Computed values

Q: What does SevenNet-l3i5 (machine-learned potential) give for Sc2Pt3Pd3 in #47?
A: The shear modulus (Hill average) is 64.32 GPa, the Young's modulus (Hill average) is 171.1 GPa, the Poisson's ratio (Hill average) is 0.330, the longitudinal speed of sound in a polycrystal is 4.447 km/s, the transverse speed of sound in a polycrystal is 2.241 km/s and the elastic Debye temperature is 296.2 K.

Task: estimate the r2SCAN+rVV10 result for SrMnCl4 in #10 (in the CaMnCl4 lattice).
Answer: shear modulus (Hill average) 12.39 GPa, Young's modulus (Hill average) 32.63 GPa, largest spin moment on one atom 4.523 μB and Poisson's ratio (Hill average) 0.317

Task: estimate the PET-OMat-S (machine-learned potential) result for Ga5AlP4As2 in #8.
Answer: shear modulus (Hill average) 45.39 GPa, Young's modulus (Hill average) 112.2 GPa, Poisson's ratio (Hill average) 0.237, Vickers hardness (empirical estimate) 6.854 GPa, longitudinal speed of sound in a polycrystal 5.646 km/s and transverse speed of sound in a polycrystal 3.316 km/s

Task: estimate the PET-MAD-S 1.6 (machine-learned potential) result for WPd2Au in #166.
Answer: shear modulus (Hill average) 49.42 GPa, Young's modulus (Hill average) 135.0 GPa, elastic constant C11 268.8 GPa, elastic constant C12 166.0 GPa, elastic constant C13 92.69 GPa and elastic constant C33 278.9 GPa

Q: What does PET-OMat-S (machine-learned potential) give for L12 Ni3Fe?
A: The shear modulus (Hill average) is 95.16 GPa, the Young's modulus (Hill average) is 238.5 GPa, the elastic constant C11 is 237.9 GPa, the elastic constant C12 is 122.8 GPa, the elastic constant C44 is 133.3 GPa and the Poisson's ratio (Hill average) is 0.253.
Experiment gives Ni3Fe (Pm-3m) a C11 of 246 GPa (298 K), a C12 of 148 GPa (298 K) and a C44 of 123 GPa (rectangular parallelepiped resonance).

Task: estimate the PET-OMat-S (machine-learned potential) result for Sc5PdGe4 in #123.
Answer: shear modulus (Hill average) 14.25 GPa, Young's modulus (Hill average) 40.35 GPa, elastic constant C11 91.49 GPa, elastic constant C12 65.70 GPa, elastic constant C13 69.69 GPa and elastic constant C33 140.1 GPa

Q: What does DFT (PBEsol) give for ZnHg2SSe2 in Cmc21?
A: The shear modulus (Hill average) is 18.40 GPa, the Young's modulus (Hill average) is 49.96 GPa, the Poisson's ratio (Hill average) is 0.357, the longitudinal speed of sound in a polycrystal is 3.402 km/s, the transverse speed of sound in a polycrystal is 1.602 km/s and the elastic Debye temperature is 182.7 K.

Task: estimate the MACE-MPA-0 (machine-learned potential) result for RuPt2AgAl4 in #166.
Answer: shear modulus (Hill average) 31.89 GPa, Young's modulus (Hill average) 90.01 GPa, elastic constant C11 250.8 GPa, elastic constant C12 149.8 GPa, elastic constant C13 117.3 GPa and elastic constant C33 254.7 GPa

Q: What does GFN1-xTB (tight binding) give for CuCl (cuprous chloride) in #216 (in the CuBr lattice)?
A: The shear modulus (Hill average) is 16.74 GPa, the Young's modulus (Hill average) is 41.99 GPa, the elastic constant C11 is 43.28 GPa, the elastic constant C12 is 21.06 GPa and the elastic constant C44 is 22.04 GPa.
Measurements on unstrained CuCl (F-43m) find a shear modulus of 8.9 GPa and a Young's modulus of 24.8 GPa. Measurements on unstrained CuCl (cubic, F-43m) find a C11 of 45.4 GPa (single crystal, 298 K) and a C44 of 13.6 GPa (single crystal, 298 K). Measurements on unstrained CuCl (sphalerite, F-43m) find a C12 of 36.2 GPa (300 K).

Q: What does MACE-MPA-0 (machine-learned potential) give for CaNi2AlIn in #119?
A: The shear modulus (Hill average) is 25.10 GPa, the Young's modulus (Hill average) is 67.16 GPa, the elastic constant C11 is 96.06 GPa, the elastic constant C12 is 45.21 GPa, the elastic constant C13 is 59.56 GPa and the elastic constant C33 is 103.7 GPa.

Task: estimate the PET-OMat-S (machine-learned potential) result for Cr4NbGa3 in #139.
Answer: shear modulus (Hill average) 77.60 GPa, Young's modulus (Hill average) 196.2 GPa, elastic constant C11 251.2 GPa, elastic constant C12 64.51 GPa, elastic constant C13 98.54 GPa and elastic constant C33 224.5 GPa

Q: What does MACE-MPA-0 (machine-learned potential) give for Cs2Ca2PAs in #119?
A: The shear modulus (Hill average) is 10.78 GPa, the Young's modulus (Hill average) is 27.64 GPa, the highest zone-centre vibration of the computed cell is 243.2 cm⁻¹, the energy relative to the P4mm order is 0.092 meV/atom, the Poisson's ratio (Hill average) is 0.281 and the longitudinal speed of sound in a polycrystal is 3.166 km/s.

Q: What does SevenNet-0 (machine-learned potential) give for Fe7Pt9 in #139 (remark: not the ground state)?
A: The shear modulus (Hill average) is 50.79 GPa, the Young's modulus (Hill average) is 140.3 GPa, the elastic constant C11 is 238.3 GPa, the elastic constant C12 is 158.1 GPa, the elastic constant C13 is 173.8 GPa and the elastic constant C33 is 294.4 GPa.

Task: estimate the PET-OMat-S (machine-learned potential) result for Cs2CdAsH in #11.
Answer: shear modulus (Hill average) 6.96 GPa, Young's modulus (Hill average) 17.81 GPa, Poisson's ratio (Hill average) 0.279, longitudinal speed of sound in a polycrystal 2.336 km/s, transverse speed of sound in a polycrystal 1.293 km/s and elastic Debye temperature 129.6 K

Q: What does PET-MAD-S 1.6 (machine-learned potential) give for VMoP2 in #156?
A: The shear modulus (Hill average) is 145.3 GPa, the Young's modulus (Hill average) is 346.9 GPa, the highest zone-centre vibration of the computed cell is 446.4 cm⁻¹, the energy relative to the P63/mmc order is 38.13 meV/atom, the Poisson's ratio (Hill average) is 0.194 and the longitudinal speed of sound in a polycrystal is 7.812 km/s.

Task: estimate the PET-OMat-S (machine-learned potential) result for IrCoNi2Al4 in #69.
Answer: shear modulus (Hill average) 62.82 GPa, Young's modulus (Hill average) 168.2 GPa, highest zone-centre vibration of the computed cell 382.5 cm⁻¹, energy relative to the Pmm2 order 1.394 meV/atom, Poisson's ratio (Hill average) 0.339 and longitudinal speed of sound in a polycrystal 5.700 km/s